Computed values

At the GGA-PBE level, L12 ScIn3 (remark: without LO-TO splitting) shows a highest optical phonon frequency at Γ of 176 1/cm.
According to r²SCAN, a sheet of WMoSe4 (+1% biaxial strain in its plane) (remark: without LO-TO splitting) has a highest optical phonon frequency at Γ of 338 1/cm.
According to MACE-MPA-0+D3(BJ) (machine-learned potential), HfNBr [R-3m] (using the HfNCl cell parameters) (remark: without LO-TO splitting) has a highest optical phonon frequency at Γ of 605 1/cm.
At the GGA-PBE level, a nanosheet of Sb2SeTe2 (isotropic in-plane strain of +2%) (remark: without LO-TO splitting) shows a highest optical phonon frequency at Γ of 169 1/cm.
At the PET-OMat-S (machine-learned potential) level, MnFe2CoNi8 [P4/mmm] (remark: without LO-TO splitting) shows a highest optical phonon frequency at Γ of 281 1/cm.
According to SevenNet-l3i5 (machine-learned potential), HfSnS4 [Pc] (remark: without LO-TO splitting) has a highest optical phonon frequency at Γ of 346 1/cm.
At the PET-OMAD-S (machine-learned potential) level, RhCu3 [Cmmm] (+0.75% biaxial strain in the (001) plane) (remark: without LO-TO splitting) shows a highest optical phonon frequency at Γ of 267 1/cm.
At the MACE-MPA-0+D3(BJ) (machine-learned potential) level, Zn2SnGeO6 [R3] (remark: without LO-TO splitting) shows a highest optical phonon frequency at Γ of 685 1/cm.
At the SevenNet-0 (machine-learned potential) level, Ge4S5Se3 [Cm] (remark: without LO-TO splitting) shows a highest optical phonon frequency at Γ of 318 1/cm.
According to GGA-PBEsol, PbSiGe2 [P-4m2] (remark: without LO-TO splitting) has a highest optical phonon frequency at Γ of 348 1/cm.
At the GGA-PBEsol level, TiTa2Al9 [Fmmm] (remark: without LO-TO splitting) shows a highest optical phonon frequency at Γ of 382 1/cm.
According to MEAM (force field), MgLi2 [Fd-3m] (remark: without LO-TO splitting) has a highest optical phonon frequency at Γ of 415 1/cm.
At the SevenNet-0 (machine-learned potential) level, SiCO4 [P2] (remark: without LO-TO splitting) shows a highest optical phonon frequency at Γ of 1220 1/cm.
According to PET-MAD-S 1.6 (machine-learned potential), Ta2Nb5VN8 [P3m1] (remark: without LO-TO splitting) has a highest optical phonon frequency at Γ of 678 1/cm.
When BN (hexagonal, P63/mmc) is measured, the highest zone-centre phonon is 1370 cm⁻¹ (Lorentz oscillator parameters from literature infrared data). According to rVV10, BN [P-6m2] (remark: without LO-TO splitting) has a highest optical phonon frequency at Γ of 1329 1/cm.
According to rVV10, BiCl [C2/m] (remark: without LO-TO splitting) has a highest optical phonon frequency at Γ of 216 1/cm.